Computed values

O3 Ru1 Sr1 (I4/mcm, #140) | LAK (remark: doubtful: it includes the strain energy of another functional's geometry) | formation energy from the elements: -2.16 eV atom⁻¹
Ag1 In1 O6 Si2 (I-42m, #121) | MACE-MPA-0 (machine-learned potential) (remark: without LO-TO splitting) | highest phonon wavenumber at q = 0 (without LO–TO splitting): 779 cm^-1
Br1 In1 O1 (Pmmn, #59), +1.5% uniaxial strain parallel to [010] | PBE+D3(BJ) | low-frequency dielectric constant: 8.3
N4 Pb1 Si2 (I-42d, #122) | MACE-MPA-0 (machine-learned potential) | G_VRH: 55.36 GPa | E_VRH: 146.9 GPa | C11: 206.7 GPa | C12: 100.9 GPa | C13: 122.6 GPa | C33: 169.0 GPa
cubic WO3 | rev-vdW-DF2 | calculated lowest direct bandgap: 1.740 eV [lab value: WO3 (P21/c): smallest direct gap = 3.5 eV (direct optical gap, photoelectrochemical)]
Cs2 S1 (P42/mnm, #136) | PBEsol+D3(BJ) | harmonic average of the effective mass of holes over crystal directions: 1.266 m_0
Ge1 Si4 Sn1 (P3m1, #156) | revPBE (remark: doubtful: the gap is so narrow that the bands may be inverted) | effective mass of electrons: 0.29 m_0
NaCl-type LaSb | GGA-PBE | G_VRH: 29.27 GPa | E_VRH: 73.97 GPa | C11: 126.8 GPa | C12: 14.93 GPa | C44: 18.39 GPa | VRH Poisson's ratio: 0.264
Ni1 Pd1 Si2 (Pmn21, #31), under +5.4% shear between [001] and [100] | PW91 | density of states within about 0.2 eV of the Fermi energy: 0.320 states/eV per atom
Fe1 Gd1 Pt1 (Imma, #74) | PET-OMat-S (machine-learned potential) | lowest Γ-point phonon frequency excluding acoustic modes (imaginary reported as negative): 85.81 cm^-1
Ge2 Mg1 O5 Zr1 (P3m1, #156) | r²SCAN | harmonic average of the effective mass of holes over crystal directions: 4.294 m_0
Ni1 P2 Se6 Sn1 (C2, #5) | LDA | largest atomic spin magnetic moment: 0.939 μ_B
WTiO4 (Cmmm) | revPBE (remark: without LO-TO splitting) | highest phonon wavenumber at q = 0 (without LO–TO splitting): 639 cm^-1
Mo2 S1 Se1 Te2 (P3m1, #156), biaxially strained by -0.75% in the (0001) plane | PBE+D3(BJ) | volume: 20.7 Å³/atom
Bi1 Cs2 Mg2 Sb1 (P4mm, #99) | PBE+D3(BJ) | calculated energy gap: 0.76 eV
ordered Si0.5Sn0.5 (P3m1, #156), biaxially strained by -2% in the (11-20) plane | GGA-PBE | volume: 27.3 Å³/atom
Cl2 Mn1 (P-3m1, #164), at the lattice parameters of NiCl2 | LDA | calculated energy gap: 0.71 eV
Ca1 Cd1 I4 (P2/m, #10) | PBE+D3(BJ) | lowest Γ-point phonon frequency excluding acoustic modes (imaginary reported as negative): 41.55 cm^-1
ordered WS1.25Se0.75 (Cm, #8), -0.5% uniaxial strain parallel to [001] | PBE+D3(BJ) | unit cell dimension a: 25.42 angstrom | unit-cell parameter b: 3.203 angstrom | c: 5.511 angstrom | D_calc: 8.586 g/cm³ | average nearest-neighbor distance: 2.437 angstrom | shortest W nearest-neighbour distance: 2.395 angstrom
bcc Fe | SevenNet-0 (machine-learned potential) | volume: 11.5 Å³/atom [lab value: volume = 11.64 Å³/atom (10 K, diffraction)]
HgZnTe2 (R3m), -1% biaxial strain in the (11-20) plane | Stillinger-Weber (force field) | energy relative to the unstrained structure: 1.468 meV atom⁻¹ | average in-plane stress (σ_xx + σ_yy)/2 (tensile > 0): -0.766 GPa
Ag3 Al3 Cu4 (P3m1, #156), biaxially strained by +3% in the (0001) plane | r²SCAN (remark: doubtful) | energy relative to the unstrained structure: 13.75 meV atom⁻¹
Br1 P1 Sc2 (P4/mmm, #123) | GGA-PBEsol | D_calc: 4.633 g/cm³ | average nearest-neighbor distance: 2.859 angstrom | unit cell dimension a: 4.691 angstrom | c: 3.270 angstrom | first-shell ⟨d⟩ at the Sc site: 2.958 angstrom
ordered Sn0.75Si0.25O2 (P2/m, #10), at p = 10 GPa | LDA | calculated lowest direct bandgap: 1.644 eV
Hf1 O4 Sn1 (P-421m, #113), -1.5% uniaxial strain parallel to [110] | SevenNet-0 (machine-learned potential) | volume: 12.6 Å³/atom
N5 Nb2 Ta2 Ti1 (C2/m, #12), biaxially strained by +1% in the (001) plane | GGA-PBE | longest N–X distance (X = first-shell neighbor): 2.321 angstrom | strain along the (001) plane normal: -0.722 %
As1 Ga3 P1 Sb1 (Imm2, #44) | GGA-PBEsol | calculated energy gap: 0.00 eV
Bi1 P1 Se1 Te2 (R3m, #160) | optB88-vdW | calculated energy gap: 0.17 eV
Mg3 P4 Sb2 (P-43m, #215), +3.6% (001) biaxial strain, out-of-plane dimension fixed | GGA-PBEsol | lowest Γ-point phonon frequency excluding acoustic modes (imaginary reported as negative): 50.15 cm^-1
C4 Cr1 Nb5 Ru10 (P4/m, #83) | GGA-PBE | unit cell dimension a: 9.541 angstrom | c: 2.889 angstrom
Mn6SnBi (P-6m2) | PET-OMat-S (machine-learned potential) (remark: without LO-TO splitting) | highest phonon wavenumber at q = 0 (without LO–TO splitting): 329 cm^-1
L12 TiPd3, at the lattice parameters of FePd3 | GGA-PBE (remark: doubtful) | density of states within about 0.2 eV of the Fermi energy: 0.338 states/eV per atom